DFT results

formula	symmetry	case	theory	remark	calculated band gap [eV]	experimental value
GeFeH2	No. 65	-	DFT (PBE)	-	0.0	-
InVSe4	No. 14	-	DFT (PBEsol)	-	0.0	-
WMoSe2Te2	No. 187	-	PBEsol0	-	1.8	-
α-Al2O3	No. 167	-	DFT (PBE)	-	5.9	band gap 9.0 eV (sapphire)
Cs2LiInCl6	No. 225	-	HSE06@PBE	-	4.1	-
ZrSi5N8	No. 6	+3% biaxial strain in the (010) plane	HSE06@PBE	-	3.4	-
Sc2O2Te	I4/mmm	+2% uniaxial strain along [001]	DFT (PBE)	doubtful: the gap is so narrow that the bands may be crossed or inverted	0.1	-
SnO2	No. 56	-	r2SCAN0	-	3.3	SnO2 (rutile, P42/mnm): band gap 3.6 eV (direct, low temperature)
Pb2SSe	No. 129	-	DFT (PBEsol)	-	0.2	PbS0.5Se0.5 (alloy, Fm-3m): band gap 0.33 eV (300 K)
CoNi3B2	No. 42	+3% uniaxial strain along [001]	DFT (PBE)	-	0.0	-
W3MoSe4Te4	No. 25	+2% uniaxial strain along [001], other dimensions held	DFT (PBEsol)	-	0.7	-
ZrTe2	No. 64	-	hybrid DFT (HSE06)	-	0.0	-
wurtzite AlSb	-	-	hybrid DFT (HSE06)	-	1.6	AlSb (zincblende, F-43m): band gap 1.63 eV
Cd2MnSeTe2	Imm2	-3% biaxial strain in the (001) plane	hybrid DFT (HSE06)	-	1.4	-
RuCoB	No. 69	-	revPBE	-	0.0	-
CoAgCu2	No. 25	-0.8% uniaxial strain along [001]	AM05	-	0.0	-